DFT results

Q: What does PBE give for FeZrCl6 in P-31c?
A: The largest site-resolved magnetic moment is 3.46 μB, the saturation magnetisation μ_0M_s is 0.00 T and the energy of the lowest non-ferromagnetic order relative to the ferromagnetic state is -14 meV per magnetic atom.

Q: What does r2SCAN give for LiFeCrOsO6 in R3, rhombohedral?
A: The largest site-resolved magnetic moment is 3.79 μB, the saturation magnetisation μ_0M_s is 0.58 T and the energy of the lowest non-ferromagnetic order relative to the ferromagnetic state is 3 meV per magnetic atom.

Task: estimate the r2SCAN+U result for MgFeO3 in R3.
Answer: largest site-resolved magnetic moment 3.91 μB, saturation magnetisation μ_0M_s 0.94 T and energy of the lowest non-ferromagnetic order relative to the ferromagnetic state 6 meV per magnetic atom

Task: estimate the r2SCAN result for Ba2FeOsO6 in P63mc.
Answer: largest site-resolved magnetic moment 3.69 μB, saturation magnetisation μ_0M_s 0.17 T and energy of the lowest non-ferromagnetic order relative to the ferromagnetic state 20 meV per magnetic atom

Q: What does r2SCAN+U give for Yb2VO4 in I4_1/acd, tetragonal (remark: the magnetic order is undecided)?
A: The largest site-resolved magnetic moment is 1.40 μB, the saturation magnetisation μ_0M_s is 0.00 T and the absolute spin polarisation at the Fermi level is 0.0 %.

Task: estimate the r2SCAN+U result for NaMnF3 in Cmcm, orthorhombic.
Answer: largest site-resolved magnetic moment 4.24 μB, saturation magnetisation μ_0M_s 0.00 T and energy of the lowest non-ferromagnetic order relative to the ferromagnetic state -6 meV per magnetic atom

Task: estimate the r2SCAN+rVV10 result for LiGdF4 in I41/a.
Answer: largest site-resolved magnetic moment 6.87 μB, saturation magnetisation μ_0M_s 0.00 T and energy of the lowest non-ferromagnetic order relative to the ferromagnetic state -1 meV per magnetic atom

Q: What does r2SCAN give for Ag(BF4)F in P4/n?
A: The largest site-resolved magnetic moment is 0.39 μB, the saturation magnetisation μ_0M_s is 0.00 T and the energy of the lowest non-ferromagnetic order relative to the ferromagnetic state is -34 meV per magnetic atom.

Q: What does r2SCAN give for NaMn2AcO6 in Fm-3m, cubic?
A: The largest site-resolved magnetic moment is 2.37 μB, the saturation magnetisation μ_0M_s is 0.00 T and the energy of the lowest non-ferromagnetic order relative to the ferromagnetic state is -111 meV per magnetic atom.

Task: estimate the r2SCAN+U result for KNi2F6 in P4/mmm, tetragonal.
Answer: largest site-resolved magnetic moment 1.49 μB, saturation magnetisation μ_0M_s 0.30 T, absolute spin polarisation at the Fermi level 100 % and energy of the lowest non-ferromagnetic order relative to the ferromagnetic state 51 meV per magnetic atom

Q: What does r2SCAN give for Eu2CdN2 in I4/mmm, tetragonal?
A: The largest site-resolved magnetic moment is 6.32 μB, the saturation magnetisation μ_0M_s is 0.00 T, the absolute spin polarisation at the Fermi level is 0.0 % and the energy of the lowest non-ferromagnetic order relative to the ferromagnetic state is -2 meV per magnetic atom.

Task: estimate the r2SCAN result for Ti2Nb2As3 in I2_13, cubic (remark: the magnetic order is undecided).
Answer: largest site-resolved magnetic moment 0.52 μB, saturation magnetisation μ_0M_s 0.15 T, absolute spin polarisation at the Fermi level 1 % and energy of the lowest non-ferromagnetic order relative to the ferromagnetic state 2 meV per magnetic atom

Task: estimate the r2SCAN result for CuZnGa4S8 in P1, triclinic (remark: the magnetic order is undecided).
Answer: largest site-resolved magnetic moment 0.36 μB, saturation magnetisation μ_0M_s 0.00 T and energy of the lowest non-ferromagnetic order relative to the ferromagnetic state -1.1 meV per magnetic atom

Q: What does r2SCAN+U give for Ca2Cu3Mn3O12 in P-1, triclinic (remark: the magnetic order is undecided)?
A: The largest site-resolved magnetic moment is 2.67 μB, the saturation magnetisation μ_0M_s is 0.20 T and the energy of the lowest non-ferromagnetic order relative to the ferromagnetic state is -32 meV per magnetic atom.

Task: estimate the r2SCAN+U result for GaMoO3 in C2/m.
Answer: largest site-resolved magnetic moment 1.72 μB, saturation magnetisation μ_0M_s 0.00 T and energy of the lowest non-ferromagnetic order relative to the ferromagnetic state -63 meV per magnetic atom

Task: estimate the r2SCAN+U result for Ba5Ni5F29 in P1, triclinic (remark: the magnetic order is undecided).
Answer: largest site-resolved magnetic moment 0.86 μB, saturation magnetisation μ_0M_s 0.02 T and energy of the lowest non-ferromagnetic order relative to the ferromagnetic state 0.0 meV per magnetic atom

Task: estimate the r2SCAN result for LiCrSe2 in P63/mmc.
Answer: largest site-resolved magnetic moment 2.95 μB, saturation magnetisation μ_0M_s 0.00 T and energy of the lowest non-ferromagnetic order relative to the ferromagnetic state -1.4 meV per magnetic atom

Task: estimate the r2SCAN+rVV10 result for ordered RuBr2.5Cl6.5 in P1, triclinic (remark: the magnetic order is undecided).
Answer: largest site-resolved magnetic moment 1.17 μB, saturation magnetisation μ_0M_s 0.07 T and energy of the lowest non-ferromagnetic order relative to the ferromagnetic state 0.0 meV per magnetic atom

Q: What does r2SCAN give for PbNbS3 in Pma2, orthorhombic?
A: The largest site-resolved magnetic moment is 0.38 μB, the saturation magnetisation μ_0M_s is 0.00 T, the absolute spin polarisation at the Fermi level is 0.0 % and the energy of the lowest non-ferromagnetic order relative to the ferromagnetic state is -27 meV per magnetic atom.

Q: What does r2SCAN+U give for CrSbO3 in R-3, rhombohedral?
A: The largest site-resolved magnetic moment is 2.40 μB, the saturation magnetisation μ_0M_s is 0.00 T and the energy of the lowest non-ferromagnetic order relative to the ferromagnetic state is -46 meV per magnetic atom.

When Fe2CrO4 (Fd-3m) is measured, the saturation moment per atom is 0.286 μB.
Q: What does r2SCAN+U give for Fe2CrO4 in Imma?
A: The largest site-resolved magnetic moment is 3.98 μB, the saturation magnetisation μ_0M_s is 0.31 T and the energy of the lowest non-ferromagnetic order relative to the ferromagnetic state is -76.5 meV per magnetic atom.

Q: What does r2SCAN+U give for La2MnGeO6 in Fm-3m, cubic?
A: The largest site-resolved magnetic moment is 4.07 μB, the saturation magnetisation μ_0M_s is 0.00 T and the energy of the lowest non-ferromagnetic order relative to the ferromagnetic state is -24 meV per magnetic atom.

Q: What does r2SCAN give for MnBe4Si in F-43m, cubic?
A: The largest site-resolved magnetic moment is 1.67 μB, the saturation magnetisation μ_0M_s is 0.00 T, the absolute spin polarisation at the Fermi level is 0.0 % and the energy of the lowest non-ferromagnetic order relative to the ferromagnetic state is -77 meV per magnetic atom.

Q: What does r2SCAN give for Y2Fe3Si in P6_3/mmc, hexagonal?
A: The largest site-resolved magnetic moment is 2.56 μB, the saturation magnetisation μ_0M_s is 0.00 T, the absolute spin polarisation at the Fermi level is 0.0 % and the energy of the lowest non-ferromagnetic order relative to the ferromagnetic state is -90 meV per magnetic atom.

Q: What does r2SCAN give for K2UTcO6 in P-1, triclinic?
A: The largest site-resolved magnetic moment is 1.19 μB, the saturation magnetisation μ_0M_s is 0.00 T and the energy of the lowest non-ferromagnetic order relative to the ferromagnetic state is -183 meV per magnetic atom.

Task: estimate the r2SCAN+rVV10 result for Cr3TeI3Br4 in P3m1, trigonal (remark: the magnetic order is undecided).
Answer: largest site-resolved magnetic moment 3.02 μB, saturation magnetisation μ_0M_s 0.00 T and energy of the lowest non-ferromagnetic order relative to the ferromagnetic state 0.0 meV per magnetic atom

Q: What does r2SCAN give for GdAg3 in I4/mmm, tetragonal?
A: The largest site-resolved magnetic moment is 7.15 μB, the saturation magnetisation μ_0M_s is 0.00 T, the absolute spin polarisation at the Fermi level is 0.0 % and the energy of the lowest non-ferromagnetic order relative to the ferromagnetic state is -6 meV per magnetic atom.

Q: What does r2SCAN+rVV10 give for LuCrSe3 in Fddd?
A: The largest site-resolved magnetic moment is 2.93 μB, the saturation magnetisation μ_0M_s is 0.30 T and the energy of the lowest non-ferromagnetic order relative to the ferromagnetic state is 7 meV per magnetic atom.

Task: estimate the PBE result for NiPt2Zn in I4/mmm.
Answer: largest site-resolved magnetic moment 0.78 μB, saturation magnetisation μ_0M_s 0.23 T, absolute spin polarisation at the Fermi level 70 % and energy of the lowest non-ferromagnetic order relative to the ferromagnetic state 2 meV per magnetic atom

Task: estimate the r2SCAN result for B2 MnNi in Pm-3m, cubic.
Answer: largest site-resolved magnetic moment 3.78 μB, saturation magnetisation μ_0M_s 2.25 T, absolute spin polarisation at the Fermi level 40 % and energy of the lowest non-ferromagnetic order relative to the ferromagnetic state 126 meV per magnetic atom

In the lab, BaNi2(AsO4)2 (R-3) shows an ordered moment of 2 μB (for Ni, 4.2 K, neutron diffraction).
Task: estimate the PBE result for BaNi2(AsO4)2 in R-3.
Answer: largest site-resolved magnetic moment 1.55 μB, saturation magnetisation μ_0M_s 0.00 T and energy of the lowest non-ferromagnetic order relative to the ferromagnetic state -15 meV per magnetic atom

Task: estimate the r2SCAN+U result for Na2VF6 in P-31m, trigonal (remark: the magnetic order is undecided).
Answer: largest site-resolved magnetic moment 0.79 μB, saturation magnetisation μ_0M_s 0.10 T and energy of the lowest non-ferromagnetic order relative to the ferromagnetic state 0.0 meV per magnetic atom